Computed values

At the RPBE level, the Pr3Cu4Si4 (121) surface (Immm, No. 71) shows a H adsorption energy (RPBE) of -0.398 eV.

According to r²SCAN, CsCl-type Mg0.5Hg0.5 has a mean atomic volume of 20.5 Å^3/atom. Measurements on it find a volume of 20.35 Å³/atom (diffraction).

According to r²SCAN, a neutral O vacancy in La2ZnRhO6 (P21/c) (O-rich) has an E_f of 2.93 eV.

At the r²SCAN level, Fe2Co3 (I4/mmm, No. 139) shows a modulus of rigidity of 122 GPa and an E of 304 GPa.

At the r²SCAN level, LaMg4Ir (P3221, No. 154) shows a mean atomic volume of 23.1 Å^3/atom.

According to HSE06+D3, Cu2ZnSiTeS3 (Cm, No. 8) has a total magnetic moment per atom of 0.00 μB per atom.

According to r²SCAN, TiPd2Al3 (P4/mmm) has a B_0 of 149 GPa.

According to r²SCAN, LiLa2S3 (Pnma, No. 62) has a B_0 of 72 GPa.

At the band alignment (HSE06, as a correction to r2SCAN+rVV10) level, the CdVO3Cl (100) surface (Pnma, No. 62) shows a lowest carrier injection barrier from InP calculated with the HSE06 hybrid functional of -1.31 eV, a HSE06 hole injection barrier from InP at the lowest-energy surface of 3.97 eV and an E_CBM − E_CBM(InP) for the most stable facet in HSE06 of -1.31 eV.

According to r²SCAN, Ag3AuO2 (R-3m) (remark: no self-trapped carrier was found) has a self-trapped hole (STH) binding energy of 0.00 eV.

According to r²SCAN, LaMg2PN4 (I-42m, No. 121) has a B_0 of 149 GPa.

According to r²SCAN, the Mo11CoSi24 (01-1) surface (P1, No. 1) (remark: may be polar) has a specific surface energy of 1.81 J/m2.